Task: estimate the HSE06 result for CsSrBiBr6 (space group P-31c).
Answer: volume 45.9 Å³/atom

Task: estimate the PBEsol result for Si5Se5S (space group Cm).
Answer: volume 19.6 Å³/atom

Q: What does HISS give for C22H2F10O2Se3 (space group P-1)?
A: The calculated smallest direct gap is 2.475 eV.

Task: estimate the PBEsol result for Ni3Pt2Ag (space group Cm) (on the lattice of Ru3Pt2Ag).
Answer: mean distance to the nearest neighbour 2.622 Å and mean distance from the Ni site to its 12 nearest neighbours 2.708 Å

Q: What does PBEsol give for CoNiSi2Ti2 (space group R3m) ((0001)-plane biaxial strain: +2%)?
A: The volume is 14.5 Å³/atom.

Task: estimate the OFR2 result for NiAs-type aluminum arsenide (space group P63/mmc) (under uniaxial strain of +2% in the [0001] direction).
Answer: volume 18.1 Å³/atom
Experimentally, unstrained AlAs (F-43m) has a volume of 22.67 Å³/atom (diffraction).

Task: estimate the HSE06 result for Cu2Pt (space group P-3m1).
Answer: density of states within about 0.2 eV of the Fermi level 0.250 states/eV per atom and mean Fermi velocity 11.40 10⁵ m/s

Q: What does PBEsol give for As2BaO11Ta2 (space group R-3m) ([1-100], [11-20] shear strain component = +1.5%)?
A: The calculated smallest direct gap is 2.680 eV.